T2 phase B2SiW5 | SevenNet-l3i5 (machine-learned potential) | VRH shear modulus G 101.0 GPa | Hill Young's modulus EH 275.2 GPa | c11 439.7 GPa | c12 255.3 GPa | c13 294.6 GPa | c33 429.3 GPa
tetragonal Ba2O6SnTi (No. 123), +2% (001) biaxial strain, out-of-plane dimension fixed | BLYP | calculated smallest direct gap 0.823 eV
KAsO2 (Pbcm), +1% biaxial strain in the (100) plane | GGA-PBEsol | calculated smallest direct gap 3.800 eV
tetragonal BaHfZn2 (No. 123), under uniaxial strain of +2% in the [110] direction, other dimensions fixed | SevenNet-l3i5 (machine-learned potential) (remark: doubtful: it relaxed to a cell whose proportions differ from the given one's by over 8%) | strain-induced change in total energy 2.773 meV per atom | stress along the uniaxial loading direction (positive for tension) 1.761 GPa
trigonal C2SiZr (No. 156) | GGA-PBEsol | average volume per atom 13.1 Å3/atom
rhombohedral CoO2Zn (No. 166), initial space group R-3m | GGA-PBEsol (remark: doubtful) | spin polarization ratio near the Fermi energy -99.73 %
Ga2InN3 (R3), +1.6% uniaxial strain along [0001] | HSE06@PBE | calculated smallest direct gap 1.807 eV
orthorhombic O9Pb3Ti2Zr (No. 65) | GGA-PBEsol (remark: doubtful) | hole effective mass (harmonic mean over directions) 0.465 m_0
monoclinic NbO5Ta (No. 11), -1.5% biaxial strain parallel to (001) | PET-OMAD-S (machine-learned potential) | average volume per atom 13.5 Å3/atom
hexagonal GaInO3, at 1.5 gigapascals | PET-OMat-S (machine-learned potential) | average volume per atom 11.9 Å3/atom; vs measured: GaInO3 (P63/mmc) at ambient pressure: volume 11.42 Å³/atom (diffraction)
monoclinic As3Ga2In2P (No. 6), -2.4% biaxial strain parallel to (001) | GGA-PBEsol | maximum first-shell bond length around phosphorus 2.546 Å | strain component in the direction normal to (001) 1.662 %
cubic In (No. 220) | GGA-PBEsol (remark: doubtful: the k-mesh, or the interpolation on it, may be too coarse) | electronic density of states near the Fermi level (within about 0.2 eV) 0.499 states/eV per atom
tetragonal Cd7Sb (No. 123) | MACE-MPA-0 (machine-learned potential) | frequency of the lowest Γ-point optical mode (negative values denote imaginary frequencies) -25.50 cm-1
cubic O3PbZr | GGA-PBE | bulk modulus K 156 GPa; vs measured: O3PbZr (Pbam): bulk modulus 102 GPa
monoclinic Fe2O7Ti2 (No. 12) | PBE+U | unit-cell parameter a 6.280 Å | cell parameter along the b axis 8.704 Å | cell parameter along the c axis 5.178 Å | β (conventional cell) 100.8 degrees
tetragonal GeIrPd (No. 129) | SevenNet-l3i5 (machine-learned potential) (remark: without LO-TO splitting) | ω_max(Γ) 248 cm-1